DFT results

crystal  space group  method  result  experiment
AlPO4  P-1  r2SCAN+rVV10  atomic volume 13.8 Å^3/atom  AlPO4 (P3221): volume 12.88 Å³/atom (298 K, diffraction)
MgRe2N4  P-3m1, No. 164  r²SCAN  E_form -0.27 eV/atom  -